Calculated properties

Compound	Space group	System	Functional	Remark	Result	observed
wolframite-type MoMgO4	No. 13	-	PBE+U	-	formation energy -2.4 eV/atom	MoMgO4 (C2/m): formation enthalpy -341.2 kcal/mol (298 K, EMF)
orthorhombic AlSmO3	-	-	HSE	-	cell volume per atom 10 Å3/atom	volume 10.46 Å³/atom (diffraction)
Sn3Hf5	No. 193	-	revPBE+D3	-	formation energy -0.5 eV/atom	-
FeSb2O4	No. 135	-	r²SCAN+rVV10	in its own antiferromagnetic order	magnetization M 0.0 μB/atom	-
AlYO3	No. 62	-	GGA-PBEsol	-	formation energy -3.4 eV/atom	formation enthalpy -1813.4 kJ/mol (perovskite, 298 K)
wurtzite BeO	P63mc	-	r²SCAN0	-	Θ_D 1311 K	Debye temperature 1173 K
braunite Mn7SiO12	-	-	r²SCAN	-	m_spin(Mn) 4.09 μ_B	-
zircon-type VHoO4	-	-	GGA-PBE	-	second-order elastic constant C33 301 GPa; second-order elastic constant C44 45.3 GPa; second-order elastic constant C66 19.6 GPa	C33 310.5 GPa, C44 48.5 GPa, C66 16.07 GPa
sulvanite NbCu3Se4	-	-	r²SCANh	-	a-axis lattice constant 5.673 Å	a = 5.638 Å (X-ray diffraction)
A15 V3Ir	Pm-3n	-	RPBE	-	cell volume per atom 14 Å3/atom	volume 13.70 Å³/atom (diffraction)
Th3P4-type Nd3Te4	-	-	rev-vdW-DF2	-	a-axis lattice constant 9.480 Å	a = 9.43 Å (Th3P4 type)
witherite (BaCO3)	No. 62	-	r²SCANh	-	formation energy -2.5 eV/atom	formation enthalpy -1216 kJ/mol (298 K)
filled skutterudite Fe4LaSb12	-	-	PBE+D3	-	cell volume per atom 22 Å3/atom	-
BaB6	No. 221	-	r²SCAN+D3	-	rigidity modulus μ of the isotropic aggregate 142 GPa; Young's modulus of a randomly oriented polycrystal 326 GPa; Poisson coefficient ν in the isotropic approximation 0.144; second-order elastic constant C11 406 GPa; second-order elastic constant C12 26.0 GPa; second-order elastic constant C13 26.0 GPa	Young's modulus 385.4 GPa (293 K)
spinel Co3O4	-	-	HSEsol	-	computed smallest direct band-gap energy E_g,dir 3.39 eV	-
InSmBa2Te5	No. 36	-	optB88-vdW	-	cell volume per atom 37 Å3/atom	volume 35.76 Å³/atom (153 K, diffraction)
RhSi	No. 14	-	r²SCAN0	-	a-axis lattice constant 4.544 Å; cell length b 4.528 Å; length of lattice vector c 5.499 Å; β 115.58 °	a = 4.588, b = 4.568, c = 5.535 Å (on the paper's own axes)
α-BiB3O6	-	-	r²SCAN+rVV10	-	cohesive energy 6.19 eV/atom	-
BaCuB2O5	C2	-	PBE0	-	a-axis lattice constant 6.461 Å; cell length b 9.177 Å; length of lattice vector c 4.062 Å; β 96.28 °	a = 6.485, b = 9.165, c = 3.971 Å (on the paper's own axes)
fluorite-type SrF2	-	-	r²SCAN	-	cohesive energy 5.41 eV/atom	cohesive energy 5.28 eV per atom (heats of formation)
Mo5Ge3	P63/mcm	-	AM05	-	m_spin(Mo) 0.00 μ_B	-
stannite-type ZnCu2GeSe4	-	-	HSEsol	-	cell volume per atom 21 Å3/atom	volume 21.73 Å³/atom (diffraction)
YAg	Pm-3m	-	rVV10	-	a-axis lattice constant 3.654 Å	a = 3.62 Å (CsCl type, 298 K)
CsIO3	No. 160	r²SCAN-relaxed geometry	LC-ωPBE	-	computed smallest direct band-gap energy E_g,dir 9.44 eV	band gap 4.2 eV (powder)
GaYBa2Te5	No. 36	-	r²SCAN+D4	-	cell volume per atom 36 Å3/atom	volume 34.73 Å³/atom (153 K, diffraction)
Pd3Si	No. 62	-	HSE06+D3	-	a-axis lattice constant 5.703 Å; cell length b 7.467 Å; length of lattice vector c 5.170 Å	a = 5.735, b = 7.555, c = 5.26 Å (diffraction, on the paper's own axes)
hexagonal NbSi2	-	-	PBE+D3	-	cell volume per atom 14 Å3/atom	volume 14.60 Å³/atom (diffraction)
wurtzite MgTe	-	-	HSEsol	-	computed E_gap 3.3 eV	band gap 3.49 eV (β, wurtzite, direct)
Heusler SnTiCo2	-	-	HSE06, corrected for spin-orbit coupling	-	formation energy -0.4 eV/atom	formation enthalpy -0.398 eV/atom (powder, 298 K, high-temperature direct synthesis calorimetry)
beta-CdTeO3	No. 62	-	HSE06, corrected for spin-orbit coupling	-	computed smallest direct band-gap energy E_g,dir 3.96 eV	-
Ag5CsTe3	No. 136	-	rev-vdW-DF2	-	formation energy -0.3 eV/atom	-
GaBr3	No. 14	-	PET-OMATPES (a learned potential that was trained on r²SCAN), at its own relaxed structure and not DFT's	-	formation energy -0.9 eV/atom	GaBr3 (phase not stated): formation enthalpy -386.6 kJ/mol (298 K)